Calculated properties

* cadmium(II) sulfide (#186), in the CdSe lattice: HSE06@PBE calculated VBM–CBM gap 1.7 eV; vs lab value: unstrained CdS (wurtzite, P63mc): band gap 2.5 eV
* moly disilicide (#225): DFT (PBE) formation energy from the elements 0.3 eV/atom; vs lab value: MoSi2 (I4/mmm): formation enthalpy -31.48 kcal/mol, or -0.455 eV/atom (298 K)
* carbon, two-dimensional structure, -1% in-plane biaxial strain: revTPSS work function Φ 4.1 eV
* Zr-In-Al compound Zr2In3Al3 (#115), +3% strain applied along the [001] axis: DFT (PBE) mean strain normal to the load axis -1.125 %
* AgCuCoSn (F-43m), at 7.5 GPa: DFT (PBEsol) a-axis length 6.070 Å, ρ 10.37 g/cm³, ⟨dNN⟩ 2.629 Å, shortest Ag nearest-neighbour distance 2.629 Å, largest Ag–ligand distance in the first coordination shell 2.629 Å, volumetric strain -4.782 %
* Hf2Zr3TaN6 (hafnium zirconium tantalum nitride) (#156), (0001) plane strained biaxially by -4.5%: DFT-LDA electronic DOS in a window of about ±0.4 eV centered on the Fermi energy 0.323 states/eV per atom
* chalcopyrite zinc germanium diphosphide (#122): DFT (PBE) elastic tensor component C13 52.10 GPa, elastic tensor component C33 119.4 GPa, elastic tensor component C44 62.70 GPa, Voigt-Reuss-Hill Poisson ratio ν_VRH 0.230, longitudinal sound velocity vl (polycrystalline) 5.871 km/s, aggregate shear-wave velocity VS 3.476 km/s
* Al2AsSb (R3m), +3% shear strain between [1-100] and [0001]: rSCAN calculated smallest valence-to-conduction band gap at the same k-point 0.943 eV
* Ca-Fe-Al compound CaFe4Al8 (#42): DFT (PBE) max. atomic spin moment ms 1.520 μB; vs lab value: CaFe4Al8 (I4/mmm): ordered moment 0.714 μB (for Fe, 4 K, neutron powder diffraction)
* cubic perovskite potassium bismuthate (#221): MACE-MPA-0 (machine-learned potential) VRH shear modulus G 51.00 GPa, E_VRH 125.5 GPa, elastic tensor component C11 182.7 GPa, elastic tensor component C12 24.82 GPa, elastic tensor component C44 37.79 GPa, Voigt-Reuss-Hill Poisson ratio ν_VRH 0.230
* zinc germanium dinitride (#14), (001) plane strained biaxially by -1.5%: MACE-MPA-0 (machine-learned potential) volume per atom 12 Å3/atom; vs lab value: unstrained ZnGeN2 (Pna21): volume 11.40 Å³/atom (diffraction)
* CdHg4Te5 (cadmium mercury telluride) (#119), (100) plane strained biaxially by +0.75%: Stillinger-Weber (force field) volume per atom 34 Å3/atom